Calculated properties

[RPBE] eskolaite (chromium(III) oxide) (remark: in its own antiferromagnetic order): magnetic moment per atom = 0.00 μ_B/atom
[PBE] Cs3Nb2AsSe11 (space group Cc): calculated band gap Eg = 1.18 eV
[HSE06+D3] C15 NbCo2: magnetic moment per atom = 1.53 μ_B/atom
[r2SCAN0] α-Fe2O3 (space group R-3c): mean atomic volume = 9.9 Å³/atom; vs experiment: volume = 10.06 Å³/atom (diffraction)
[r2SCANh] h-yttrium indium oxide: calculated direct band gap = 3.72 eV
[MS2] rock salt silver bromide: bulk elastic modulus = 45 GPa; vs experiment: bulk modulus = 40.6 GPa (rock salt, single crystal, from stiffness constants)
[r2SCAN] kotoite-type magnesium orthoborate: static relative permittivity = 7.1; vs experiment: static permittivity = 7.2 (powder, microwave dielectric measurement)
[PBE+U] Ag2MoO4 (space group Fd-3m): static relative permittivity = 13.4; vs experiment: static permittivity = 8.08 (ceramic, microwave, sintered at 450 C)
[HSE06] pyrite-type NiSe2 (space group Pa-3) (remark: in its own antiferromagnetic order): magnetic moment per atom = 0.00 μ_B/atom
[r2SCAN] Cs2Ag2TiS4 (space group P4_2/mcm): a-axis lattice constant = 6.060 Å, c-axis length = 13.798 Å; vs experiment: a = 6.024, c = 13.566 Å (153 K, diffraction)
[optB86b-vdW] Ca2CuO3 (dicalcium cuprate) (space group Immm): shear modulus of a randomly oriented polycrystal = 67.5 GPa, effective isotropic Young modulus Y = 171 GPa, isotropic Poisson ratio ν = 0.264, elastic stiffness c11 = 185 GPa, elastic stiffness c12 = 35.7 GPa, elastic stiffness c13 = 48.4 GPa
[G₀W₀@r2SCAN, plus r2SCAN's shift by spin-orbit coupling] Cs5P5Se12 (space group P-4), structure relaxed with r2SCAN+rVV10: calculated direct band gap = 3.00 eV; vs experiment: optical gap = 2.17 eV (approximate absorption edge)
[HSE06] KAg11V4O16 (space group Pbca): a-axis lattice constant = 10.443 Å, b-axis lattice constant = 17.241 Å, c-axis length = 10.744 Å
[BEEF-vdW] Ru2VGe (space group Fm-3m): magnetic moment per atom = 0.25 μ_B/atom
[PBE0] hexagonal MnPtGa: magnetic moment per atom = 1.46 μ_B/atom; vs experiment: net moment = 1.1 μB/atom (saturated by a field of about 0.5 T along c, from 2 to 50 K, by magnetometry, on a single crystal)
[PBEsol-1/2] seligmannite PbCuAsS3, at the r2SCAN geometry: calculated band gap Eg = 2.08 eV; vs experiment: band gap = 1.33 eV (295 K)